Calculated properties

formula	space group	case	functional	remark	highest phonon wavenumber at q = 0 (without LO–TO splitting) [cm-1]	expt.
BaCa2S3	Immm	-	LDA	without LO-TO splitting	268	-
Ag<sub>2</sub>SiO<sub>3</sub>	P2<sub>1</sub>/c, #14	-	r²SCAN	without LO-TO splitting	1016	-
Au<sub>4</sub>MnHf	C2/m, #12	[010]–[100] shear strain: +1.5%	r²SCAN	without LO-TO splitting	185	-
ZnAuLaSb<sub>2</sub>	P3m1, #156	-	r²SCAN	without LO-TO splitting	176	-
wurtzite-kesterite SnZnAg<sub>2</sub>S<sub>4</sub>	-	+0.75% biaxial strain parallel to (001)	r²SCAN	without LO-TO splitting	349	-
NiTe	R-3m, #166	under uniaxial strain of -2% in the [1-100] direction	r2SCAN+D3(BJ)	without LO-TO splitting	248	-
Al2S2IBr	Cm	-	rev-vdW-DF2	without LO-TO splitting	474	-
KHf2N3	P-3m1	-	r²SCAN	without LO-TO splitting	650	-
PbTe	P63/mmc	-0.8% uniaxial strain along [11-20]	LDA	without LO-TO splitting	112	unstrained PbTe (Fm-3m): highest zone-centre phonon 31.7 cm⁻¹ (a transverse optical mode, at 300 K)
GaAl<sub>2</sub>AsBi<sub>2</sub>	P3m1, #156	-	r²SCAN	without LO-TO splitting	347	-
Bi<sub>2</sub>SrS<sub>6</sub>	P-31m, #162	uniaxially strained by +2% along [1-100], zero transverse strain	SevenNet-l3i5 (machine-learned potential)	without LO-TO splitting	255	-
A15 PtTi<sub>3</sub>	-	at 4.5 gigapascals	PBEsol	without LO-TO splitting	322	-